Simulation summary

| crystal | symmetry | case | method | calculated smallest direct gap [eV] | measured |
|---|---|---|---|---|---|
| 2H-silicon carbide | - | (10-10) biaxial strain, ε = +1% | r2SCAN+rVV10 | 4.415 | unstrained SiC (3C, F-43m): smallest direct gap = 6.0 eV (298 K) |
| ordered Mg0.75Zn0.25O | P4/mmm, No. 123 | (001) biaxial strain, ε = -0.8% | HSE06 | 5.382 | - |
| half-Heusler LiAlSi | - | (110) biaxial strain, ε = +2% | HSE06 | 1.988 | - |
| MgZn2O3 | I4/mmm, No. 139 | -1.5% strain applied along the [001] axis | LDA | 3.055 | MgZn2O3 (alloy, P63mc): band gap = 3.99 eV (film, optical transmission) |
| trigonal lithium niobate | - | - | AM05 | 3.414 | smallest direct gap = 4.0 eV (single crystal, 298 K, direct transition) |
| Cs2TiCl6 | Fm-3m | -0.8% biaxial strain in the (001) plane | GLLB-SC | 3.953 | - |
| BeZn2S3 | P3m1 | - | GW (G0W0 from PBE) | 4.124 | - |
| ordered ZnS0.5Te0.5 | P-4m2, No. 115 | (001) biaxial strain, ε = +2.4% | HSE06@PBE | 1.872 | - |
| Sr2PI | R-3m, No. 166 | - | HSE06@PBE | 2.415 | - |
| cubic barium fluoride | Fm-3m, No. 225 | - | HSE06@PBE | 9.079 | smallest direct gap = 11.0 eV (fluorite, single crystal, Γ15-Γ1 interband transition, above exciton peak, reflection spectra) |
| wurtzite boron phosphide | - | - | HSE06 | 3.643 | BP (F-43m): smallest direct gap = 4.25 eV (film, photo- and electroreflectance) |
| anti-CdCl2-type caesium oxide | - | P = 4.5 GPa | PBEsol | 2.499 | Cs2O (R-3m) at ambient pressure: smallest direct gap = 2.2 eV (powder, 4.2 K, optical absorption) |